Simulation summary

1. Ti2RhPtPb2 (P-6m2, no. 187): DFT-PBEsol K0 150 GPa
2. ordered IrIn0.5Al0.5 (P4/mmm, no. 123): MACE-MPA-0 (machine-learned potential) K0 221 GPa
3. Al3BN3Sb (P3m1, no. 156): MACE-MPA-0 (machine-learned potential) (remark: doubtful: the cell is unstable against strain in DFT) K0 124 GPa
4. PtAs2 (C2/c, no. 15): DFT (r2SCAN) K0 104 GPa [experiment: PtAs2 (cubic pyrite, Pa-3): bulk modulus 224 GPa (powder, synchrotron X-ray diffraction in diamond anvil cell)]
5. W3VC2Si2 (P3m1): PET-OMat-S (machine-learned potential) K0 229 GPa
6. MnRuNiAl (F-43m, no. 216): PET-OMat-S (machine-learned potential) K0 191 GPa
7. IrRh5Ni3 (P31m): PET-OMat-S (machine-learned potential) K0 233 GPa
8. In2Al4P3Bi3 (P3m1, no. 156): MACE-MPA-0 (machine-learned potential) (remark: doubtful: it relaxed to a cell whose proportions differ from the given one's by over 8%) K0 54 GPa
9. PdAuAg (I4mm, no. 107): DFT-PBEsol K0 164 GPa
10. Cd2AsAt (I-42d, no. 122): DFT-PBEsol K0 34 GPa
11. YZrAg4 (Cmmm): DFT-PBEsol K0 108 GPa
12. TaMoW8 (P-1): PET-MAD-S 1.6 (machine-learned potential) K0 220 GPa